First-principles data

Crystal	Symmetry	System	Functional	Volume [Å³/atom]	measured
VAsCl	Amm2	-	PBE+D3(BJ)	17.6	-
K₂NaNb₃Se₉	P3m1	-	GGA-PBEsol	27.0	-
Ti₂PdCoSi₄	Pm	external pressure of 3 GPa	r²SCAN	13.6	-
Lu₂ScZn₉	P3̄m1	-	RPBE	18.2	-
CdZnW2O8	P2	+3% biaxial strain in the (010) plane	GGA-PBEsol	12.1	-
Ta₃AlC₂ MAX phase	-	under biaxial strain of +1% in the (0001) plane	GGA-PBEsol	13.2	unstrained Ta3AlC2 (P63/mmc): volume 13.18 Å³/atom (293 K, diffraction)
Al₃P₂As	P3m1	-0.5% uniaxial strain parallel to [0001]	GGA-PBEsol	21.2	-
Ge₂SiN₄	Cc	under biaxial strain of +3% in the (100) plane	GGA-PBEsol	11.1	-
LiI	P6₃mc	-	GGA-PBEsol	31.8	LiI (Fm-3m): volume 27.00 Å³/atom (diffraction)
CdZn₂O₃	Imm2	-	PET-MAD-S 1.6 (machine-learned potential)	13.1	-
TiWN₂	R3̄m	external pressure of 1.5 GPa	PET-OMat-S (machine-learned potential)	9.9	-
LiAlO₂	P4₁2₁2	under biaxial strain of -0.5% in the (001) plane	rigid-ion Morse (force field)	10.0	unstrained LiAlO2 (P41212): volume 10.52 Å³/atom (diffraction)